First-principles data

Calculations on WC-type MoP (sheared by +2.25% between the [1-100] and [11-20] axes) with LAK yield a near-Fermi-level density of states (DOS, window half-width ≈ 0.2 eV) of 0.374 states/eV per atom, a Fermi velocity averaged over the Fermi surface of 6.278 10⁵ m/s, a strain energy E_s of 2.780 meV atom⁻¹ and a stress in shear of 2.692 GPa. Calculations on SnSi2O6 in C2 (+0.75% biaxial strain in the (001) plane) with optB88-vdW yield a volume per atom of 14 Å³/atom. With rSCAN, we obtain for AgRb2SbCl6 in Fm-3m a calculated lowest direct bandgap of 2.671 eV. With DFT (r2SCAN), we obtain for Al5Zn2 in C2/m (-1.5% biaxial strain parallel to (001)) a lattice parameter a of 9.179 Å, a unit-cell parameter b of 2.801 Å, a lattice constant c of 8.409 Å, a ρ of 4.091 g/cm³, a mean nearest-neighbour distance of 2.755 Å and a shortest Al–neighbor distance in the first coordination shell of 2.746 Å. Calculations on MnPt in P4/mmm with SevenNet-l3i5 (machine-learned potential) (remark: not the ground state) yield a volume per atom of 15 Å³/atom. Experiment gives MnPt (P4/mmm) a volume of 13.79 Å³/atom (diffraction). With DFT (r2SCAN), we obtain for face-centered cubic Pm a volume per atom of 35 Å³/atom. With mBJ, we obtain for TaGaCaSrO6 in I-4 a calculated lowest direct bandgap of 5.459 eV. With MACE-MPA-0 (machine-learned potential), we obtain for CaI2 in P42/mnm a volume per atom of 44 Å³/atom. Calculations on CrLiCsO4 in F-43m with SevenNet-l3i5 (machine-learned potential) yield a volume per atom of 20 Å³/atom. With PBE+U, we obtain for Ga10AgEu2Si2 in P4/nbm a magnetization M of 0.0 μ_B/atom. Calculations on PdPtGeSi in P21/m (using the PtNiGeSi cell parameters) with AM05 yield a near-Fermi-level density of states (DOS, window half-width ≈ 0.2 eV) of 0.234 states/eV per atom. Calculations on TiV2NbO8 in Pm (+2.25% shear strain between [010] and [100]) with DFT-PBE yield a near-Fermi-level density of states (DOS, window half-width ≈ 0.4 eV) of 0.306 states/eV per atom, a spin polarization around the Fermi energy of 60.32 %, a largest single-site spin moment (m_max) of 1.297 Bohr magnetons, a strain energy E_s of 0.464 meV atom⁻¹ and a stress in shear of 0.493 GPa. Calculations on WHfN2 in P-6m2 with DFT-PBE yield a lattice parameter a of 2.947 Å, a lattice constant c of 5.898 Å, a ρ of 14.61 g/cm³ and a mean nearest-neighbour distance of 2.211 Å. Calculations on Sn2SSe3 in P2/m (+3.6% (001) biaxial strain, out-of-plane dimension fixed) with PBE+D3(BJ) yield an electron band mass of 0.08 m0. Calculations on ZrHf3Si4 in Pc with MACE-MPA-0 (machine-learned potential) yield a S-wave velocity of the polycrystalline material of 3.418 km/s and an elastic Debye temperature θ_D of 436.9 K. With DFT-PBEsol, we obtain for Sc2TiAlO6 in Fm-3m a formation energy of -2.9 eV/atom. Calculations on NbTaLi2O6 in R-3 with DFT-PBEsol yield a c13 of 104.8 GPa, a c33 of 285.3 GPa, a c44 of 111.3 GPa, a ν_VRH of 0.227, a polycrystalline longitudinal sound velocity of 6.833 km/s and a S-wave velocity of the polycrystalline material of 4.062 km/s. Calculations on alpha-quartz SiO2 (-2% biaxial strain parallel to (0001)) with BKS (force field) yield a wavenumber of the lowest-lying optical phonon at the Brillouin zone centre (negative if imaginary) of 179.5 cm⁻¹. Calculations on Ti3Co2NiSi3 in Amm2 (+3% uniaxial strain along [100], other dimensions held) with PET-OMat-S (machine-learned potential) yield a strain energy E_s of 8.743 meV atom⁻¹ and a σ_uniaxial (tensile > 0) of 7.082 GPa. Calculations on Hg4SeTe3 in P3m1 with DFT-PBEsol yield a formation energy of -0.1 eV/atom. With DFT-PBEsol, we obtain for Sn4CsAs3 in P4/mmm a formation energy of -0.1 eV/atom. Calculations on Ru2CoNi in P2/m with DFT (r2SCAN) yield a magnetization M of 0.6 μ_B/atom. Calculations on CaZnF2I2 in R-3m with PET-OMat-S (machine-learned potential) yield a volume per atom of 35 Å³/atom. Calculations on TaAlO4 in Cmmm with DFT-PBEsol yield a volume per atom of 10 Å³/atom. In the lab, TaAlO4 (C2/m) shows a volume of 11.73 Å³/atom (diffraction). With DFT-PBE, we obtain for TiHfSr2O6 in P4/mmm a formation energy of -3.3 eV/atom. Calculations on 4H-SiC (relaxed from P63mc) with vdW-DF-C09 yield a volume per atom of 11 Å³/atom. In the lab, SiC (R3m) shows a volume of 10.33 Å³/atom (diffraction). With DFT-PBEsol, we obtain for LiInC12 in P6/mmm a volume per atom of 11 Å³/atom. With DFT (LDA), we obtain for WAs in I41md a near-Fermi-level density of states (DOS, window half-width ≈ 0.2 eV) of 0.618 states/eV per atom and a Fermi velocity averaged over the Fermi surface of 4.161 10⁵ m/s. Calculations on NbZrHf2O8 in Pmm2 (-1% biaxial strain parallel to (001)) with DFT-PBE yield a lattice parameter a of 3.555 Å, a unit-cell parameter b of 3.556 Å, a lattice constant c of 10.46 Å, a ρ of 8.406 g/cm³, a mean nearest-neighbour distance of 2.051 Å and a shortest O–neighbor distance in the first coordination shell of 2.032 Å. With DFT-PBEsol, we obtain for Mg2AsCl in R3m (remark: doubtful) a c44 of 10.13 GPa, a ν_VRH of 0.384, a polycrystalline longitudinal sound velocity of 3.925 km/s, a S-wave velocity of the polycrystalline material of 1.701 km/s and an elastic Debye temperature θ_D of 193.3 K. With DFT-PBE, we obtain for WN2 in Fd-3m an electron band mass of 0.15 m0. Calculations on an atomically thin sheet of ReWSe4 (+3.6% equibiaxial in-plane strain) with DFT (LDA) yield a work function φ of 5.2 eV.